First-principles data

* CuRbBr4 (P21/c): r2SCAN+rVV10 atomic volume 30.9 Å³ per atom
* Ag2SiTe3 (Imm2): r2SCAN+rVV10 atomic volume 29.9 Å³ per atom
* Cd3Zn3B4O12 (R3): r2SCANh magnetic moment 0.00 Bohr magnetons per atom
* OsCdSrO5 (C2/c): r2SCAN density ρ 7.18 g cm⁻³, energy relative to competing phases 80 meV/atom, E_coh 4.81 eV per atom
* TiTh2ZnP2N8 (C2): r2SCAN magnetic moment 0.00 Bohr magnetons per atom
* ordered Ba0.25Ca0.75Se (P-3m1): PBE E_form -2.01 eV per atom
* jacobsite (manganese ferrite): r2SCAN+U E_form -1.83 eV per atom [experiment: formation enthalpy = -1226 kJ/mol (cubic, 298 K)]
* Ga4PdMn (I4/mmm): r2SCAN maximum local moment m_max 2.72 μ_B, magnetization 0.00 T, unsigned degree of spin polarisation at EF 0.0 %, energy advantage of parallel spin alignment over the best alternative arrangement -203 meV per magnetic atom
* phospham (P212121): HSE06 calculated band gap 6.28 eV
* Mn6KO12 (P-1): r2SCAN+U (remark: the magnetic order is undecided) magnetic moment 0.68 Bohr magnetons per atom
* CuFeO(OH)2F (Cc): a study of an altermagnet's splitting in HSE06 (with r2SCAN+rVV10's k-mesh correction) (remark: from a coarse k-mesh) average altermagnetic spin splitting (HSE06) 0.064 eV
* ordered MnSe0.5S0.5 (R3m): r2SCAN maximum local moment m_max 4.17 μ_B, magnetization 0.00 T, energy advantage of parallel spin alignment over the best alternative arrangement -167 meV per magnetic atom
* Sn2InMnTe2 (P-3m1): r2SCAN+rVV10 maximum local moment m_max 4.29 μ_B, magnetization 0.00 T, energy advantage of parallel spin alignment over the best alternative arrangement -223 meV per magnetic atom
* PtK4Te4 (Pmmm): optB86b-vdW E_form -0.76 eV per atom
* Tc2BiNaO6 (Pmc21): r2SCAN calculated band gap 1.31 eV
* low-temperature phase manganese bismuth (P63/mmc): r2SCAN atomic volume 24.3 Å³ per atom [experiment: volume = 24.50 Å³/atom (diffraction)]